Simulation summary

Calculations on K2NiF4-type rubidium tetrafluorozincate [No. 139] with HSE06 (remark: without LO-TO splitting) yield a highest-frequency Γ mode without LO–TO splitting of 345 cm⁻¹.

Calculations on In3Se [R-3m] with PBEsol yield an E_form of -0.2 eV per atom.

With HSE06, we obtain for monoclinic CuNbO3 [No. 12] (+3% biaxial strain in the (100) plane) an atomic volume of 15 A^3/atom. In the lab, unstrained CuNbO3 (C2/m) shows a volume of 13.54 Å³/atom (diffraction).

Calculations on tetragonal LaAsTe [No. 129] with HSE06 yield a density of states N(E) averaged over approximately EF ± 0.2 eV of 0.244 states/eV per atom.

Calculations on La2RuGe [Amm2] with HSE06 yield an aggregate shear-wave velocity VS of 1.767 km s⁻¹ and a Debye temperature (elastic) of 200.9 K.

Calculations on cubic MgIrAgIn [No. 216] with PBEsol yield an atomic volume of 17 A^3/atom.

Calculations on monoclinic Ba2SrCaO4 [No. 10] with r2SCAN yield an E_form of -2.9 eV per atom.

With PET-MAD-S 1.6 (machine-learned potential), we obtain for monoclinic K3Bi3Te2SSe3 [No. 8] a compression modulus of 30 GPa.

Calculations on AuPSe4 [P-1] with PET-OMat-S+D3(BJ) (machine-learned potential) yield a GH of 9.25 GPa, a Hill Young's modulus EH of 23.65 GPa and an isotropic Poisson ratio (VRH) of 0.279.

Calculations on orthorhombic W4Si3Ge5 [No. 44] with PBEsol yield a computed energy gap of 0.0 eV.

Calculations on orthorhombic IrGaAl2 [No. 63] with BEEF-vdW yield a density of states N(E) averaged over approximately EF ± 0.2 eV of 0.268 states/eV per atom.

With r2SCAN, we obtain for cubic Zr2MoPt [No. 225] a calculated density of 10.75 g/cm^3, a nearest-neighbor distance averaged over all atoms of 2.875 angstrom, an a of 6.639 angstrom and a ⟨dNN⟩ (Pt site, 8-fold coordination) of 2.875 angstrom.

With PBEsol, we obtain for hexagonal YTiB4 [No. 191] a c33 of 405.8 GPa, a c44 of 214.5 GPa, a direction-averaged ωp of 5.367 eV, a basal-plane Drude plasma energy ħω_p of 5.706 eV, an unscreened plasma frequency along c of 4.617 eV and an orientation-averaged ρλ product of 11.31 10⁻¹⁶ Ω m².

Calculations on SrCaBr2 [R-3m] (+3% uniaxial strain along [1-100]) with vdW-DF2 yield a lowest q = 0 optical phonon frequency ν_opt (minus sign if imaginary) of 33.83 cm⁻¹.

With optB88-vdW, we obtain for Zr4BN3 [Pm-3m] (remark: doubtful: it includes the strain energy of another functional's geometry) an E_form of -1.9 eV per atom.

Calculations on trigonal Zr3S2Se4 [No. 164] with rVV10 (remark: without LO-TO splitting) yield a highest-frequency Γ mode without LO–TO splitting of 307 cm⁻¹.

Calculations on tetragonal Mg2La3Ag [No. 123] with PBEsol yield an in-plane ρ0 × λ (⊥ c) of 13.91 10⁻¹⁶ Ω m², a c-axis resistivity–mean free path product of 19.43 10⁻¹⁶ Ω m², an isotropic Poisson ratio (VRH) of 0.309, a vL (polycrystal) of 3.456 km s⁻¹, an aggregate shear-wave velocity VS of 1.818 km s⁻¹ and a Debye temperature (elastic) of 197.9 K.

Calculations on cubic InGa2Sn [No. 225] with MS-PBEl (remark: doubtful) yield a density of states N(E) averaged over approximately EF ± 0.2 eV of 0.380 states/eV per atom.

Calculations on orthorhombic CaFeOS [No. 36] with LDA yield a net spin moment of 0.0 μ_B/atom.

Calculations on rhombohedral zinc silicon arsenide [No. 160] (+1% biaxial strain in the (11-20) plane) with r2SCAN yield an atomic volume of 22 A^3/atom.

Calculations on rhombohedral GaAl2BP4 [No. 160] with r2SCAN (remark: doubtful) yield a mean high-frequency relative permittivity of 8.636 and a zero-frequency electronic refractive index (directional average) of 2.939.

Calculations on TiZr2N [Immm] with r2SCAN yield a calculated density of 5.994 g/cm^3, a nearest-neighbor distance averaged over all atoms of 2.148 angstrom, an a of 3.326 angstrom, a b lattice parameter of 4.082 angstrom, a cell parameter along the c axis of 9.970 angstrom and a ⟨dNN⟩ (Ti site, 2-fold coordination) of 2.041 angstrom.

With HSE12s, we obtain for tetragonal Rb2LiOCl [No. 123] a computed smallest valence-to-conduction band gap at the same k-point of 3.752 eV.

Calculations on Sr2GeO4 [Ama2] with PBEsol yield a computed smallest valence-to-conduction band gap at the same k-point of 3.248 eV.

Calculations on rhombohedral NiPtBr6 [No. 148] with PET-OMat-S (machine-learned potential) (remark: not the ground state; without LO-TO splitting) yield a highest-frequency Γ mode without LO–TO splitting of 197 cm⁻¹.

Calculations on rhombohedral In4GaAs4Sb [No. 160] with PET-MAD-S 1.6 (machine-learned potential) (remark: without LO-TO splitting) yield a highest-frequency Γ mode without LO–TO splitting of 250 cm⁻¹.

With HSE06, we obtain for rhombohedral Au5Sn [No. 155] (at 15 GPa) an atomic volume of 17 A^3/atom. In the lab, Au5Sn (R32) at ambient pressure shows a volume of 17.88 Å³/atom (diffraction).

Calculations on tetragonal RuNi3 [No. 139] with PBEsol+DMFT yield a largest long-lived d-shell local moment in the paramagnetic state of 0.354 Bohr magnetons, a largest equal-time local magnetic moment of any d shell of 1.569 Bohr magnetons and a m*/m_band of 1.574.

Calculations on trigonal Ti2SSeTe2 [No. 156] (-2.4% biaxial strain in the (0001) plane) with LDA yield a computed energy gap of 0.0 eV.

With PBEsol, we obtain for orthorhombic TiTaNb6 [No. 38] a density of states N(E) averaged over approximately EF ± 0.2 eV of 1.527 states/eV per atom.

With AM05, we obtain for orthorhombic Ru2C [No. 58] (on the lattice of Co2C) a density of states N(E) averaged over approximately EF ± 0.2 eV of 0.811 states/eV per atom.

Calculations on HfIrRhIn [I-4m2] with r2SCAN yield an intrinsic resistivity at 300 K of 10 uOhm cm.